First-principles data

Ti4WC5 (R-3m); rSCAN; calculated band gap: 0.00 eV
cubic SrTiO3 (Pm-3m); HSEsol; calculated band gap: 3.27 eV; vs experiment: band gap = 3.2 eV (298 K)
AlB3N4 (#44), 6 GPa; PBE+D3; calculated band gap: 1.67 eV
Al3NP2 (#156); r2SCAN meta-GGA; calculated band gap: 0.59 eV
Nb2AsP (#9), (001)-plane biaxial strain: -1.6%; optB88-vdW; calculated band gap: 0.00 eV
Sr3AlAs3 (#64), -1.5% [100] uniaxial strain; HSE06@PBE; calculated band gap: 1.65 eV
CsCl-type LiPb; DFT (PBEsol); calculated band gap: 0.00 eV
cubic double perovskite Ba2BiTaO6, +1.5% [001] uniaxial strain; HSE06@PBE; calculated band gap: 3.83 eV; vs experiment: Ba2BiTaO6 (R-3): band gap = 3.2 eV (film, 40 nm, optical absorption)
tetragonal BaTiO3 (P4mm); GW (G₀W₀@LDA); calculated band gap: 3.41 eV; vs experiment: band gap = 3.3 eV (n-type)
C14 Laves phase TiFe2, +1% [11-20] uniaxial strain; DFT (PBEsol); calculated band gap: 0.00 eV
zinc-blende AlAs (F-43m), +1.6% biaxial strain in the (110) plane, other dimensions held; PBE0@PBE; calculated band gap: 2.69 eV; vs experiment: unstrained AlAs (F-43m): band gap = 2.16 eV
Pb2SiN2Cl2 (#12); HSE06@PBE; calculated band gap: 3.01 eV
RhPtCu6 (#187), (10-10)-plane biaxial strain: +2%; WC; calculated band gap: 0.00 eV
silicon(IV) oxide (SiO2) (#33); HSE06@PBE; calculated band gap: 7.54 eV; vs experiment: SiO2 (phase not stated): band gap = 8.6 eV
SnGeO4 (Cmmm); DFT-LDA; calculated band gap: 0.59 eV
ScIn3O6 (#146), (0001)-plane biaxial strain: -1.5%; DFT (PBEsol); calculated band gap: 2.20 eV
TiMoAl6 (#123), +2% strain along [001], no Poisson relaxation; DFT (PBE); calculated band gap: 0.00 eV
beta-tritin tetranitride (#176), -4.5% [0001] uniaxial strain; revPBE+D3; calculated band gap: 0.31 eV; vs experiment: unstrained Sn3N4 (γ, spinel, Fd-3m): band gap = 1.55 eV
In2Ga2Se3Te (P3m1), +2.4% shear strain between [11-20] and [0001]; HSE06 hybrid DFT; calculated band gap: 0.59 eV
strontium zirconium trioxide (SrZrO3) (#221), 5 GPa; DFT (PBEsol); calculated band gap: 3.36 eV
WMoS4, 2D form, εxx = +2%, other strain components zero, x ∥ shortest lattice vector; LAK; calculated band gap: 1.83 eV
HfZr2TiO8 (#65), (001)-plane biaxial strain: -1%; HSE06 hybrid DFT; calculated band gap: 4.14 eV
ilmenite-type lithium metaniobate (#148); HSE06@PBE; calculated band gap: 5.86 eV; vs experiment: LiNbO3 (R3c): optical gap = 3.81 eV (powder, direct allowed Tauc fit, UV-Visible Tauc plot)
InSbOF5 (C2/m), +6.75% shear strain between [001] and [010]; HSE06@PBE; calculated band gap: 1.39 eV